L10 CoPt, -2.25% (001) biaxial strain, out-of-plane dimension fixed; LDA; magnetic moment: 1.0 μB per atom; vs measured: unstrained CoPt (P4/mmm): net moment 1.2 μB/atom
tetragonal F6MoZn (I4/mmm); PBEsol; magnetic moment: 0.2 μB per atom
monoclinic O6OsSr2Zn (C2/m); SOGGA; magnetic moment: 0.2 μB per atom
TiMoFe2As4 (Pm); PBEsol; magnetic moment: 0.5 μB per atom
rhombohedral Ni2Rh3 (R-3m); r2SCAN; magnetic moment: 0.5 μB per atom
hexagonal Co3Fe (P-6m2); PBEsol; magnetic moment: 1.7 μB per atom
rhombohedral Cu3KO12V4 (R-3); PBE+U; magnetic moment: 0.0 μB per atom
URuIn5 (P4/mmm); HSEsol (remark: not the ground state); magnetic moment: 0.4 μB per atom
Cs4IrS4 (C2/m), -1.5% uniaxial strain along [100]; PBEsol (remark: not the ground state); magnetic moment: 0.3 μB per atom
orthorhombic FeLa2NiSi4 (Amm2); N12; magnetic moment: 0.1 μB per atom
CoN (Fm-3m); r2SCAN; magnetic moment: 0.0 μB per atom
hexagonal Co3Pt (P-6m2); mBEEF; magnetic moment: 1.4 μB per atom